Calculated properties

Crystal; Space group; Functional; Remark; Result; experiment
CoBr2; P-3m1; MS2; -; "lattice constant a 3.747 Å; lattice constant c 6.476 Å"; a = 3.728 Å (CdI2 type)
W5Si3-type Cr5Si3; -; GGA-PBE; -; "lattice constant a 9.070 Å; lattice constant c 4.580 Å"; a = 9.188, c = 4.65 Å (T1 tetragonal)
β-K2SO4-type thallium selenate; -; HSE06+D3; D3 may have made this false; "lattice constant a 8.227 Å; lattice constant b 6.237 Å; lattice constant c 11.256 Å"; a = 7.927, b = 6.086, c = 10.934 Å (291 K, diffraction, on the paper's own axes)
Zn2CaP2; P-3m1; DFT-LDA; -; "lattice constant a 3.939 Å; lattice constant c 6.643 Å"; a = 4.038, c = 6.836 Å (diffraction)
filled skutterudite Fe4PrP12; -; r²SCAN+D3; -; lattice constant a 7.757 Å; a = 7.812 Å (single crystal, 300 K, synchrotron X-ray azimuthal scan)
yttrium tetraboride (YB4); P4/mbm; DFT-LDA; -; "lattice constant a 7.007 Å; lattice constant c 3.957 Å"; a = 7.099 Å (UB4 type, single crystal, 298 K)
rutile germanium dioxide; P42/mnm; PBE0; -; "lattice constant a 4.407 Å; lattice constant c 2.863 Å"; a = 4.4, c = 2.9 Å (tetragonal)
barium orthotitanate (Ba2TiO4); P21/c; RPBE; -; "lattice constant a 6.298 Å; lattice constant b 7.833 Å; lattice constant c 12.204 Å; cell angle β 117.82 degrees"; -
Bi3O4Cl; C2/c; r²SCANh; -; "lattice constant a 19.423 Å; lattice constant b 5.675 Å; lattice constant c 5.720 Å; cell angle β 105.24 degrees"; -
Ta2K3AsS11; Cc; r²SCAN; -; "lattice constant a 14.447 Å; lattice constant b 12.693 Å; lattice constant c 9.616 Å; cell angle β 99.75 degrees"; -
rock-salt LaP; Fm-3m; PBE+D3; -; lattice constant a 5.987 Å; a = 6.01 Å (rock-salt)
MgCs2Ge3Se8; P212121; BLYP; it relaxed far from the starting structure; "lattice constant a 7.990 Å; lattice constant b 14.837 Å; lattice constant c 18.583 Å"; a = 7.663, b = 12.724, c = 17.772 Å (293 K, diffraction, on the paper's own axes)
Hg3Se2Br2; C2/m; HSEsol; -; "lattice constant a 17.522 Å; lattice constant b 9.411 Å; lattice constant c 9.866 Å; cell angle β 90.78 degrees"; a = 17.529, b = 9.408, c = 9.775 Å (on the paper's own axes)
AlTa4C3 MAX phase; -; AM05; -; "lattice constant a 3.070 Å; lattice constant c 24.498 Å"; a = 3.09, c = 23.7 Å (β)
Ba4Ge3S9Cl2; P63; DFT-LDA; -; "lattice constant a 9.577 Å; lattice constant c 11.817 Å"; a = 9.82, c = 12.054 Å (hexagonal)
ZnS2; Pa-3; HSE; -; lattice constant a 5.963 Å; a = 5.954 Å
AlRe2; I4/mmm; PBE0; -; "lattice constant a 2.988 Å; lattice constant c 9.478 Å"; a = 2.98, c = 9.58 Å (powder)
beryllium (Be); P63/mmc; optB88-vdW; -; "lattice constant a 2.262 Å; lattice constant c 3.544 Å"; a = 2.286, c = 3.589 Å (hcp, single crystal, 300 K, single-crystal energy-dispersive XRD)
forsterite (magnesium orthosilicate); Pnma; vdW-DF-cx; -; "lattice constant a 10.234 Å; lattice constant b 6.006 Å; lattice constant c 4.780 Å"; a = 10.193, b = 5.977, c = 4.752 Å (296 K, diffraction, on the paper's own axes)
B2 MgY; Pm-3m; r²SCAN+D4; -; lattice constant a 3.804 Å; a = 3.79 Å (CsCl type, 298 K)
V2ZnBa2O8; P21/c; BLYP; -; "lattice constant a 8.310 Å; lattice constant b 16.675 Å; lattice constant c 6.214 Å; cell angle β 90.17 degrees"; -
cobalt tantalate (CoTa2O6); P42/mnm; PBE+U; -; "lattice constant a 4.804 Å; lattice constant c 9.206 Å"; a = 4.73, c = 9.16 Å (trirutile)
In4Ba5Te4S7; Imm2; AM05; -; "lattice constant a 4.370 Å; lattice constant b 39.091 Å; lattice constant c 7.362 Å"; a = 4.376, b = 39.11, c = 7.345 Å (293 K, diffraction, on the paper's own axes)
hexaindium heptasulfide (In6S7); P21/m; vdW-DF3-opt2; -; "lattice constant a 9.139 Å; lattice constant b 3.906 Å; lattice constant c 17.195 Å; cell angle β 101.75 degrees"; a = 9.09, b = 3.887 Å (crystal structure determination, on the paper's own axes)